Calculated properties

Formula & Symmetry & Method & Remark & Result & measured \\
\hline
monoclinic MgBe$_{2}$Cl$_{6}$ & P2$_{1}$/c & HSE & - & calculated direct gap E$_{g}$^dir 6.61 eV & - \\
Pd5GaI2 & I4/mmm & r²SCAN+rVV10 & - & mass density 8.70 g cm⁻³; E$_{compound}$ − E$_{competing}$ phases 16 meV per atom; crystal binding energy relative to isolated atoms 3.85 eV per atom; density of states at the Fermi level 0.32 per eV per atom & - \\
Cs2CaGeBr6 & Fm-3m & r²SCAN+rVV10 & - & formation energy -1.72 eV per atom & - \\
Lu2(NO2)Cl5 & Cm & HSE & - & calculated direct gap E$_{g}$^dir 4.40 eV & - \\
Li3Be2I7 & C2 & r²SCAN+rVV10 & - & E$_{compound}$ − E$_{competing}$ phases 31 meV per atom & - \\
monoclinic Ra(ClO$_{2}$)$_{2}$ & C2/m & r²SCAN & - & net spin moment 0.00 μ_B/atom & - \\
rhombohedral antimony(III) sulfide & R$\bar{3}$m & r²SCAN+D4 & - & atomic volume 24.5 Å3/atom & Sb2S3 (Pnma): volume = 24.25 Å³/atom (diffraction) \\
orthorhombic Cs$_{2}$MgBr$_{4}$ & Pnma & r²SCAN & - & atomic volume 40.2 Å3/atom & - \\
TlAgSb2Te4 & R-3m & HSE & - & calculated band gap 0.57 eV & - \\
rhombohedral Na$_{3}$InO$_{2}$F$_{2}$ & R$\bar{3}$m & r²SCAN & - & formation energy -2.42 eV per atom & - \\
litharge-type stannous oxide & - & a calculation of effective masses (r²SCAN on HSE06's structure, without spin-orbit coupling) & - & average effective mass of holes 1.09 m0; electron density-of-states effective mass 0.53 m0; lightest principal electron mass 0.26 m0; m*$_{e}$ along the heaviest axis 0.45 m0; interband spacing to the next-higher band at the electron band edge 0.00 eV; hole density-of-states effective mass 1.99 m0 & - \\
tetragonal Cu$_{3}$Se$_{2}$ & P$\bar{4}$2$_{1}$m & r²SCAN+rVV10 & the magnetic order is undecided & maximum local magnetic moment 0.11 Bohr magnetons; spontaneous magnetization 0.07 T; abs(P(E$_{F}$)) 21 %; energetic preference for ferromagnetism over the lowest-lying alternative ordering 1 meV per magnetic atom & - \\